DFT results

Calculations on CuSbF₆ (copper(I) hexafluoroantimonate) (P3̄1c, no. 163) with SevenNet-l3i5 (machine-learned potential) (remark: doubtful: it includes the strain energy of another functional's geometry) yield a structural energy difference relative to the P3m1 form of -25.27 meV atom⁻¹.

Calculations on MoCo₃ (P6̄m2, no. 187) with PBEsol+SOC yield an average DOS within approximately ±0.2 eV of the Fermi level of 1.111 states/eV per atom, a highest spin moment of any atom of 1.603 Bohr magnetons and a largest absolute orbital contribution to an atom's magnetic moment of 0.085 Bohr magnetons.

Calculations on Zr₈SiC₃ (R3̄m, no. 166) with r2SCAN yield a V/N of 19.0 Å^3/atom.

Calculations on wurtzite magnesium sulfide with RPA@r2SCAN yield a relative energy vs. the sphalerite-type polymorph of -7.57 meV atom⁻¹.

Calculations on C18H16N4O2 (P-1) (at 2 GPa) with LDA (remark: doubtful) yield a CBM effective mass of 6.14 m_e.

With PBEsol, we obtain for Sr₂In₂S₅ (Ima2, no. 46) a CBM effective mass of 0.32 m_e.

Calculations on V (vanadium) (P6₃/mmc, no. 194) with MS0 yield a V/N of 13.7 Å^3/atom. In the lab, V (Im-3m) shows a volume of 13.78 Å³/atom (diffraction).

With WC, we obtain for LiCdPS₄ (I4̄, no. 82) a CBM effective mass of 0.41 m_e.

With PBEsol, we obtain for Na₂FeRuS₆ (R3̄, no. 148) a V/N of 17.0 Å^3/atom.

Calculations on MgNi₃O₄ (Pm3̄n, no. 223) with CHGNet 0.3.0 (machine-learned potential) yield a softest optical mode frequency at q = 0 (negative if unstable) of -250.6 cm^-1.

Calculations on Zr₂PdNi₃In₂ (P4̄m2, no. 115) with PBEsol yield an elastic stiffness constant C33 of 202.5 GPa, an elastic stiffness constant C44 of 69.44 GPa, a ν_H of 0.352, a polycrystalline longitudinal sound velocity of 4.963 km s⁻¹, a polycrystalline transverse sound velocity of 2.371 km s⁻¹ and a Θ_D (elastic) of 316.7 K.

Calculations on Ba₂GaNbO₆ (P4/mmm, no. 123) with PBEsol yield a modulus of rigidity (Hill average) of 99.21 GPa, a polycrystalline Young's modulus (Hill) of 246.6 GPa, an elastic stiffness constant C11 of 313.6 GPa, an elastic stiffness constant C12 of 103.0 GPa and an elastic stiffness constant C13 of 100.1 GPa.

With EAM (force field), we obtain for Ti₆MoFe (I4/mmm, no. 139) (remark: without LO-TO splitting) a top zone-centre optical mode of 288 cm^-1.

With PBEsol+DMFT, we obtain for Mn₃Fe₂Co₂ (Fmmm, no. 69) a highest long-lived on-site d-electron moment in the paramagnetic (PM) phase of 3.341 Bohr magnetons and a largest unscreened (instantaneous) d-shell local moment of 3.555 Bohr magnetons.

With r2SCAN, we obtain for Pt₂Ni₃Al₅ (P2/m, no. 10) (+2.4% [001] uniaxial strain) an average DOS within approximately ±0.2 eV of the Fermi level of 0.344 states/eV per atom, a strain energy of 2.777 meV atom⁻¹ and a uniaxial stress (tension positive) of 2.578 GPa.

With LDA, we obtain for InB₂N₂As (Fmm2, no. 42) (remark: doubtful: it includes the strain energy of another functional's geometry) an E_f of -0.32 eV per atom.

Calculations on KLaSSe (R3m, no. 160) with r2SCAN yield an E_f of -2.16 eV per atom.

Calculations on Co₅NiSn₆ (Cmmm, no. 65) (lattice parameters set to Co₅NiAl₆ values) with r2SCAN yield a mean nearest-neighbor separation of 2.442 Å and a ⟨d_NN⟩ (Sn site, 8-fold coordination) of 2.450 Å.

Calculations on HfMoSi₂C₄ (P3m1, no. 156) with MACE-MPA-0 (machine-learned potential) (remark: doubtful: it relaxed to a cell whose proportions differ from the given one's by over 8%) yield a bulk modulus of 179 GPa.

Calculations on SrBi₂O₆ (P3̄1m, no. 162) (under uniaxial strain of +3% in the [112̄0] direction, other dimensions fixed) with r2SCAN yield a mean nearest-neighbor separation of 2.178 Å, a minimum first-shell distance around O of 2.126 Å and a distance from O to its farthest first-shell neighbor of 2.146 Å.

Calculations on Sc2ZrAs3 (I4/mmm) with PET-OMat-S (machine-learned potential) yield a bulk modulus of 96 GPa.

Calculations on CoB (cobalt monoboride) (I4₁/amd, no. 141) (biaxially strained by +0.5% in the (001) plane) with MACE-MPA-0 (machine-learned potential) yield a strain energy of 0.525 meV atom⁻¹ and a half-trace of the in-plane stress tensor (compression negative) of 2.128 GPa.

Calculations on Cs2SCl4Br2 (I4/mmm) with r2SCAN yield a bulk modulus of 13 GPa.

Calculations on K2CdSnI6 (R3) with PET-OMAD-S (machine-learned potential) yield a softest optical mode frequency at q = 0 (negative if unstable) of 29.67 cm^-1.

With r2SCAN, we obtain for MnPd8 (I4/mmm) (spins ferromagnetic) (remark: doubtful) a V/N of 14.9 Å^3/atom.

With DD-PBE0, we obtain for 3R-ScCuO₂ a theoretical electronic band gap of 3.66 eV. Measurements on ScCuO2 (R-3m) find an optical gap of 3.88 eV (3-layer polytype, powder, UV-vis absorption spectra).

With PBEsol, we obtain for V5Se2S2 (C2/m) (+3.6% biaxial strain in the (001) plane, other dimensions held) an average DOS within approximately ±0.2 eV of the Fermi level of 0.737 states/eV per atom, a strain energy of 34.47 meV atom⁻¹ and a half-trace of the in-plane stress tensor (compression negative) of 9.645 GPa.

Calculations on ordered AlP₀.₅As₀.₂₅Sb₀.₂₅ (P3m1, no. 156) with PET-OMat-S (machine-learned potential) yield a V/N of 23.6 Å^3/atom.

Calculations on Al4ZrTi2O12 (R-3) (+3% uniaxial strain along [11-20]) with r2SCAN yield a V/N of 9.9 Å^3/atom.

Calculations on LiLa₂AuO₂Te₂ (P4̄m2, no. 115) with TM (remark: doubtful) yield a CBM effective mass of 0.29 m_e.

Calculations on VWMoSe₆ (P3m1, no. 156) (lattice parameters set to NbWMoSe₆ values) with PBEsol+SOC yield a net spin moment of 0.09 μB per atom.

Calculations on Zr₃AlN (Cmcm, no. 63) (biaxially strained by -0.8% in the (010) plane) with HSE06 yield an average DOS within approximately ±0.2 eV of the Fermi level of 0.390 states/eV per atom, a strain energy of 2.065 meV atom⁻¹ and a half-trace of the in-plane stress tensor (compression negative) of -2.407 GPa.